DFT results

We ran CHGNet 0.3.0 (machine-learned potential) on ordered Ge0.5Si2.5N4 (space group Pm) and found that its atomic volume is 11 Å^3/atom.

When FeSe (space group P63/mmc) (-1.5% uniaxial strain along [1-100]) is calculated with CHGNet 0.3.0 (machine-learned potential), the total energy per atom referenced to zero strain is 0.788 meV/atom and the uniaxial stress (+ tensile, − compressive) is -1.180 GPa.

When In2GaP3 (space group Imm2) (-0.8% uniaxial strain along [010]) is calculated with HSE06@PBE, the computed minimum vertical band gap is 1.659 eV.

We ran GGA-PBEsol on In2AsSb (space group Pmn21) and found that its enthalpy of formation is -0.1 eV per atom.

We ran GGA-PBEsol on Sr3HfZr2O9 (space group P4/mmm) and found that its atomic volume is 14 Å^3/atom.

We ran revPBE on Mg4GeSiO8 (space group P3m1) and found that its enthalpy of formation is -2.4 eV per atom.

When Zr3Ti2Si3 (space group P63/mcm) is calculated with GGA-PBE, the density of states within about 0.4 eV of the Fermi energy is 0.610 states/eV per atom.

We ran GGA-PBEsol on a 2D sheet of ordered GaTe0.5Se0.5 (remark: doubtful) and found that its valence band maximum below the vacuum level is 5.4 eV.

We ran PET-OMat-S (machine-learned potential) on Ga2AlP2As (space group Imm2) and found that its enthalpy of formation is -0.4 eV per atom.

When Ga3AlAs2Sb2 (space group R3m) (+0.75% biaxial strain in the (0001) plane) is calculated with MACE-MPA-0 (machine-learned potential), the total energy per atom referenced to zero strain is 1.040 meV/atom and the mean in-plane stress σ_∥ (positive = tensile) is 0.813 GPa.

When In6Se7 (space group P21/m) (-1% uniaxial strain along [100]) is calculated with GGA-PBE, the atomic volume is 27 Å^3/atom. When unstrained In6Se7 (P21) is measured, the volume is 25.55 Å³/atom (diffraction).

When CoMnAs2 (space group Pmn21) (at 16 GPa) is calculated with GGA-PBEsol, the net spin moment is 0.2 μB/atom.

When Cs2LiBiI6 (space group P4/mmm) is calculated with GGA-PBE, the enthalpy of formation is -1.3 eV per atom.

We ran CHGNet 0.3.0+D3(BJ) (machine-learned potential) on LiScS2 (space group P3m1) (+1% biaxial strain in the (0001) plane) and found that its atomic volume is 20 Å^3/atom.

When Mo2MnB2 (space group P4/mbm) is calculated with GGA-PBEsol (remark: not the ground state), the atomic volume is 10 Å^3/atom.

We ran PET-MAD-S 1.6+D3(BJ) (machine-learned potential) on Cd4Mg2S5Te (space group P3m1) and found that its atomic volume is 26 Å^3/atom.

We ran GGA-PBE on Mn2CoPd (space group P-6m2) (remark: not the ground state) and found that its Drude ħω_p (c-axis component) is 4.359 eV, its direction-averaged ρλ is 10.98 10⁻¹⁶ Ω m², its basal-plane ρλ is 10.47 10⁻¹⁶ Ω m² and its ρλ product along [001] is 12.19 10⁻¹⁶ Ω m².

We ran LAK on Cs2SnGeI6 (space group P4/m) (-1% uniaxial strain along [001]) (remark: doubtful: it includes the strain energy of another functional's geometry) and found that its total energy per atom referenced to zero strain is 1.672 meV/atom.

When Ge2Ga2Te5 (space group P-3m1) (-2% biaxial strain in the (0001) plane) is calculated with rev-vdW-DF2 (remark: doubtful), the density of states within about 0.2 eV of the Fermi energy is 0.419 states/eV per atom and the total energy per atom referenced to zero strain is 5.690 meV/atom.

When TaMo2S3Se3 (space group P3m1) is calculated with SevenNet-l3i5 (machine-learned potential) (remark: doubtful: it includes the strain energy of another functional's geometry), the enthalpy of formation is -0.8 eV per atom.

We ran MACE-MPA-0 (machine-learned potential) on Ti2NiAl5 (space group P2) (at 4 GPa) and found that its atomic volume is 15 Å^3/atom.

When Mg3Se2S (space group Cmc21) (+1.5% biaxial strain in the (010) plane) is calculated with PET-OMat-S (machine-learned potential), the atomic volume is 26 Å^3/atom.

We ran r2SCAN meta-GGA on HfTa5N6 (space group P-6m2) and found that its computed energy band gap is 0.0 eV.

When PtPdSi2 (space group P21/m) (-3% biaxial strain in the (010) plane, other dimensions held) is calculated with rev-vdW-DF2, the computed energy band gap is 0.0 eV.

When WCrO6 (space group Pm) is calculated with PBE+D3(BJ) (remark: without LO-TO splitting), the maximum zone-center phonon frequency (no LO-TO splitting) is 1031 cm-1.

We ran r2SCAN meta-GGA on Ti5V3Si8 (space group Cmmm) and found that its cell length a is 8.458 Å, its lattice constant b is 14.96 Å, its c-axis length is 3.495 Å, its crystallographic density D_x is 4.632 g cm⁻³, its mean NN distance is 2.537 Å and its shortest center-to-vertex distance in the Si coordination polyhedron is 2.507 Å.

We ran HSE06 hybrid DFT on ordered GeS0.5Se0.5 (space group Amm2) and found that its computed energy band gap is 0.9 eV. Experimentally, GeS0.5Se0.5 (alloy, Pnma) has a band gap of 1.28 eV (optical absorption).

We ran PET-OMat-S (machine-learned potential) on AgTlSe2 (space group I-42d) and found that its B_0 is 40 GPa.

When Ni2CoPtAl4 (space group P4/mmm) (on the lattice of Ru2CoPtAl4) is calculated with WC, the net spin moment is 0.0 μB/atom.

When ScTaC2 (space group Fd-3m) is calculated with GGA-PBEsol, the atomic volume is 11 Å^3/atom.

We ran revPBE on fluorite CdF2 (space group Fm-3m) (on the lattice of CaF2) and found that its harmonic average of the effective mass of holes over crystal directions is 2.779 m0.

When β-Si3N4 (space group P63/m) (+2% biaxial strain in the (0001) plane) is calculated with PBE+D3(BJ), the computed energy band gap is 4.1 eV. When unstrained Si3N4 (amorphous) is measured, the band gap is 5.0 eV (298 K).